[r²SCAN+rVV10] Rb2Sr2Nb3O10 (I4/mmm, #139): bulk elastic modulus = 113 GPa
[DFT-r2SCAN] TlZnRhSe3 (R3m, #160): bulk elastic modulus = 64 GPa
[r²SCAN+rVV10] SrSnN2 (R-3m): bulk elastic modulus = 146 GPa
[r²SCAN+rVV10] Y5Te4Se4 (P2/m, #10): bulk elastic modulus = 31 GPa
[r²SCAN+U] hübnerite (manganese tungstate): bulk elastic modulus = 139 GPa; vs expt.: bulk modulus 131 GPa (single crystal, high-pressure single-crystal diffraction of Macavei and Schulz)
[r²SCAN+rVV10] BaMg2Sb2 (P-3m1, #164): bulk elastic modulus = 41 GPa
[DFT-r2SCAN] Zn4Ta2O9 (P-3c1): bulk elastic modulus = 178 GPa
[DFT-r2SCAN] tetragonal dichromium boride: bulk elastic modulus = 314 GPa
[DFT-r2SCAN] Zn2SnSiP4 (I-4, #82): bulk elastic modulus = 82 GPa
[r²SCAN+U] GaCrMo2O8 (Cm): bulk elastic modulus = 177 GPa
[DFT-r2SCAN] SmCuPb (P63mc): bulk elastic modulus = 75 GPa
[DFT-r2SCAN] Y4Ge3Si (Pmm2, #25): bulk elastic modulus = 87 GPa